DFT results

- monoclinic Ag2CsHfRbSe4 (P2, monoclinic), point defect Hf(Ag)^0 (site 2 of 2), 36-atom supercell: HSE06 theoretical maximum bandgap in the neighbourhood of the Fermi energy 1.531 eV, theoretical HOMO-LUMO energy gap ΔEHL 0.621 eV, net μ_spin per cell 1 μB, highest spin magnetic moment among all atomic sites 0.181 μB
- clinoenstatite-type magnesium metagermanate, point defect Ru(Ge), 1/8 substitution: HISS theoretical maximum bandgap in the neighbourhood of the Fermi energy 3.779 eV, theoretical HOMO-LUMO energy gap ΔEHL 3.779 eV [experimental value: undoped MgGeO3 (Pbca): optical gap 5.68 eV (polycrystal, 295 K, diffuse reflectance)]
- K2PdSe2 (Immm): PBEsol (remark: doubtful: it relaxed to a cell whose proportions differ from the given one's by over 8%) theoretical maximum bandgap in the neighbourhood of the Fermi energy 0.774 eV, theoretical HOMO-LUMO energy gap ΔEHL 0.774 eV
- monoclinic silver carbonate, point defect Ir(Ag), 12.5% Ir doping: HSE06 (remark: doubtful: the moment doesn't fit the electron count, so bands are partly filled on this k-mesh) theoretical maximum bandgap in the neighbourhood of the Fermi energy 0.833 eV, theoretical HOMO-LUMO energy gap ΔEHL 0.000 eV, net μ_spin per cell 1 μB, highest spin magnetic moment among all atomic sites 0.906 μB [experimental value: undoped Ag2CO3 (monoclinic, P21/m): band gap 2.5 eV]
- Y3Sc2InN6 (Cm), Ti substituting for Y (site 2 of 3), 1 in 6: HSE06 theoretical maximum bandgap in the neighbourhood of the Fermi energy 1.401 eV, theoretical HOMO-LUMO energy gap ΔEHL 0.000 eV
- K2SiP2 (Ibam), In substituting for Si, 1 in 6: HSE06 (remark: doubtful: the k-mesh, or the interpolation on it, may be too coarse) theoretical maximum bandgap in the neighbourhood of the Fermi energy 1.980 eV
- rhombohedral Mg5Ni3O8 (R-3m, rhombohedral), point defect V(Mg)^0 (site 1 of 3), 32-atom supercell: HSE06 theoretical maximum bandgap in the neighbourhood of the Fermi energy 1.124 eV, net μ_spin per cell 10 μB, highest spin magnetic moment among all atomic sites 1.700 μB
- K2MgH4Cr2O10 (P-1), S substituting for O (site 2 of 5), 1 in 20: RS-DDH theoretical maximum bandgap in the neighbourhood of the Fermi energy 4.842 eV, theoretical HOMO-LUMO energy gap ΔEHL 4.842 eV
- monoclinic BiIn3Se6 (P21/m, monoclinic), point defect Pb(In) (site 2 of 3), 1/12 substitution: HSE06 (remark: doubtful: a missing or small moment may come from starting with too little spin, or none) theoretical maximum bandgap in the neighbourhood of the Fermi energy 0.874 eV, theoretical HOMO-LUMO energy gap ΔEHL 0.000 eV, net μ_spin per cell 0.000 μB, highest spin magnetic moment among all atomic sites 0.000 μB
- In8P5As2Sb (Amm2), Se substituting for As (site 2 of 2), 16.7% Se: HSE06 theoretical maximum bandgap in the neighbourhood of the Fermi energy 0.628 eV, theoretical HOMO-LUMO energy gap ΔEHL 0.000 eV
- monoclinic Mg3S7Zn4 (Cm, monoclinic): LDA theoretical maximum bandgap in the neighbourhood of the Fermi energy 2.551 eV, theoretical HOMO-LUMO energy gap ΔEHL 2.551 eV
- monoclinic BiTe2 (C2/m, monoclinic), point defect Bi(Te)^0 (site 4 of 4), 36-atom supercell: HSE06+D3(BJ) theoretical maximum bandgap in the neighbourhood of the Fermi energy 0.552 eV, theoretical HOMO-LUMO energy gap ΔEHL 0.000 eV
- rhombohedral Al6Ge5 (R-3c, rhombohedral): optB88-vdW theoretical maximum bandgap in the neighbourhood of the Fermi energy 0.487 eV, theoretical HOMO-LUMO energy gap ΔEHL 0.487 eV
- RbAuC2 (P4/mmm), neutral Cu interstitial, 32-atom cell: PBEsol theoretical maximum bandgap in the neighbourhood of the Fermi energy 1.443 eV, theoretical HOMO-LUMO energy gap ΔEHL 0.000 eV
- rhombohedral FKO6Te3 (R-3, rhombohedral), point defect Ba(K), 1/4 substitution: HSE06 theoretical maximum bandgap in the neighbourhood of the Fermi energy 4.205 eV, theoretical HOMO-LUMO energy gap ΔEHL 0.000 eV
- trigonal Cd2MgS3 (P3m1, trigonal): HSE06@PBE theoretical maximum bandgap in the neighbourhood of the Fermi energy 2.492 eV, theoretical HOMO-LUMO energy gap ΔEHL 2.492 eV
- tetragonal ordered Sn0.125Ge0.75Si0.125 (I-4, tetragonal): HSE06 theoretical maximum bandgap in the neighbourhood of the Fermi energy 0.687 eV, theoretical HOMO-LUMO energy gap ΔEHL 0.687 eV
- triclinic As2Ga4In3Sb5 (P1, triclinic): HSE06 theoretical maximum bandgap in the neighbourhood of the Fermi energy 0.238 eV, theoretical HOMO-LUMO energy gap ΔEHL 0.238 eV
- monoclinic AlGa6Sb7 (Cm, monoclinic), point defect Pb(Ga) (site 2 of 6), 1/18 substitution: HSE06 theoretical maximum bandgap in the neighbourhood of the Fermi energy 0.373 eV, theoretical HOMO-LUMO energy gap ΔEHL 0.000 eV
- BaMgBiF (P4/nmm): HSE06 theoretical maximum bandgap in the neighbourhood of the Fermi energy 1.509 eV, theoretical HOMO-LUMO energy gap ΔEHL 1.509 eV [experimental value: band gap 0.9 eV (LaOAgS-type (1111) tetragonal, powder, diffuse reflectance)]
- Ba2LaNbO6 (C2/m), Bi substituting for Nb, 1 in 4: HSE06 theoretical maximum bandgap in the neighbourhood of the Fermi energy 4.074 eV, theoretical HOMO-LUMO energy gap ΔEHL 4.074 eV
- monoclinic As3CuO8 (C2/m, monoclinic), point defect P(As) (6-fold site), 1/12 substitution: HSE06 theoretical maximum bandgap in the neighbourhood of the Fermi energy 1.298 eV, theoretical HOMO-LUMO energy gap ΔEHL 1.298 eV
- hexagonal yttrium indium oxide (P63cm, hexagonal), point defect Mo(In), 1/6 substitution: B3PW91 theoretical maximum bandgap in the neighbourhood of the Fermi energy 1.761 eV, theoretical HOMO-LUMO energy gap ΔEHL 1.470 eV, net μ_spin per cell 1 μB, highest spin magnetic moment among all atomic sites 0.773 μB [experimental value: undoped YInO3 (P63cm): band gap 3.8 eV (powder, diffuse reflectance edge)]
- tetragonal Ag5F8La (I-4m2, tetragonal), point defect Hg(Ag) (site 2 of 2), 10% Hg doping: HSE06 theoretical maximum bandgap in the neighbourhood of the Fermi energy 1.673 eV, theoretical HOMO-LUMO energy gap ΔEHL 0.000 eV
- orthorhombic BeCd2O3 (Cmc21, orthorhombic), point defect Zn(Cd), 1/16 substitution: HSE06 theoretical maximum bandgap in the neighbourhood of the Fermi energy 2.267 eV, theoretical HOMO-LUMO energy gap ΔEHL 2.267 eV
- hexagonal gadolinium indate: DD-r2SCANH theoretical maximum bandgap in the neighbourhood of the Fermi energy 4.103 eV, theoretical HOMO-LUMO energy gap ΔEHL 4.103 eV, highest spin magnetic moment among all atomic sites 6.802 μB
- defect stannite ZnGa2Se4 (I-42m), neutral Ga interstitial, 35-atom cell: HSE06 theoretical maximum bandgap in the neighbourhood of the Fermi energy 1.227 eV, theoretical HOMO-LUMO energy gap ΔEHL 0.000 eV [experimental value: undoped ZnGa2Se4 (defective stannite, I-42m): band gap 2.32 eV (single crystal, 298 K, optical absorption)]
- monoclinic AlGaIn2P4 (Pc, monoclinic), point defect In(P)^0 (next to 1 Al, 2 Ga and 1 In), 32-atom supercell: HSE06 (remark: doubtful: the moment doesn't fit the electron count, so bands are partly filled on this k-mesh) theoretical maximum bandgap in the neighbourhood of the Fermi energy 0.323 eV, theoretical HOMO-LUMO energy gap ΔEHL 0.000 eV, net μ_spin per cell 1 μB, highest spin magnetic moment among all atomic sites 0.120 μB [experimental value: undoped Al0.25Ga0.25In0.5P (alloy, F-43m): band gap 2.25 eV (disordered alloy, at direct-indirect crossover composition)]
- rhombohedral Cd5Te6Zn (R3, rhombohedral), point defect Se(Te) (site 3 of 4), 1/12 substitution: B3LYP (remark: doubtful) theoretical maximum bandgap in the neighbourhood of the Fermi energy 1.841 eV
- KLiZnTe2 (I-4m2), neutral Te-on-Zn antisite, 25-atom cell: HSE06 theoretical maximum bandgap in the neighbourhood of the Fermi energy 1.448 eV, theoretical HOMO-LUMO energy gap ΔEHL 1.448 eV
- SrAgTeF (P4/nmm): HSE06 theoretical maximum bandgap in the neighbourhood of the Fermi energy 2.233 eV, theoretical HOMO-LUMO energy gap ΔEHL 2.233 eV
- orthorhombic AlAs3Ga3P (Pmm2, orthorhombic), point defect Ga(P)^0, 32-atom supercell: BLYP theoretical maximum bandgap in the neighbourhood of the Fermi energy 0.420 eV, theoretical HOMO-LUMO energy gap ΔEHL 0.000 eV